First-principles data

compound, space group, system, experiment, theory, result
aluminum arsenate (AlAsO4), "Cmmm, orthorhombic", -, AlAsO4 (P3121): volume = 13.66 Å³/atom (diffraction), PBE, volume 9.3 Å³ per atom
NaCuMnTe2, "P3m1, trigonal", -, -, r²SCAN, volume 25.4 Å³ per atom
RbHg2F6, "Fm-3m, cubic", -, -, r²SCAN, net moment 0.00 μB per atom
Tl3Be2F7, "R3m, rhombohedral", NM calculation, -, r²SCAN+rVV10, computed least direct gap 4.27 eV
SbCl4F, I-4, -, -, r²SCAN+D4, net moment 0.00 μB per atom
silver dicyanamide (AgC2N3), "P3121, trigonal", -, -, r²SCAN+rVV10, energy of formation 0.39 eV per atom
Rb2Pb3O7, P2/m, -, -, r²SCAN+rVV10, net moment 0.00 μB per atom
molybdenum oxytrifluoride (MoOF3), "I4mm, tetragonal", -, -, r²SCAN+D4, density 4.39 g/cm³; energy above competing phases 105 meV/atom
ZnCrVO4, "Imma, orthorhombic", -, -, r²SCAN, energy of formation -2.33 eV per atom
MgMn6Ga4Sn2, "P6/mmm, hexagonal", "double counting: fixed, kelvin: 600", -, PBEsol+DMFT at 600 K with a fixed double counting, "magnetic ions' share of the states at the poorer edge of the gap by DMFT, taken as 0 if there is no gap or a wide band sets it 0.0 %"
GaCr(HF2)F5, Pc, -, -, r²SCAN+U, energy of formation -2.69 eV per atom
KTe, P63/mmc, -, -, r²SCAN, density 3.29 g/cm³; energy above competing phases -13 meV/atom; cohesive energy 2.58 eV/atom
Cs2BaF4, "Pbam, orthorhombic", -, -, HSE06, computed least direct gap 7.36 eV; density 4.31 g/cm³; energy above competing phases 28 meV/atom
Li4Pt5O12, P-1, -, -, r²SCAN, energy of formation -1.13 eV per atom
lithium molybdate (Li2MoO4), "C2/c, monoclinic", -, Li2MoO4 (R-3): density = 3.03 g/cm³ (single crystal), r²SCAN, density 4.13 g/cm³; energy above competing phases 54 meV/atom; cohesive energy 5.15 eV/atom
RbFeSe2, "I-4m2, tetragonal", -, -, r²SCAN+rVV10, density 4.65 g/cm³; energy above competing phases 86 meV/atom; cohesive energy 3.64 eV/atom
LiCrVO4, Imma, -, -, PBEsol+DMFT at 600 K, "magnetic ions' share of the states at the poorer edge of the gap by DMFT, taken as 0 if there is no gap or a wide band sets it 78 %; mean lasting moment of the Cr atoms by DMFT 2.9 μB"
Na3RuO3, "Cmcm, orthorhombic", -, -, r²SCAN, volume 14.4 Å³ per atom
monochlorosilane (SiH3Cl), "Cmc21, orthorhombic", -, -, HSE06, computed band gap 6.76 eV
Ca2Pt2SnSi, "P21, monoclinic", -, -, r²SCAN, net moment 0.00 μB per atom
Y2Zn2In, "P4/mbm, tetragonal", -, -, r²SCAN, density 6.20 g/cm³; energy above competing phases 3 meV/atom; cohesive energy 3.23 eV/atom; states at Fermi level 0.69 per eV per atom
LiMn3CuP3, Pmn21, -, -, r²SCAN, net moment 0.00 μB per atom
TbTaB4, "P6/mmm, hexagonal", -, -, PBE, energy of formation -0.74 eV per atom
NaMn2ScO6, "Pmc21, orthorhombic", -, -, r²SCAN, density 4.73 g/cm³; cohesive energy 5.32 eV/atom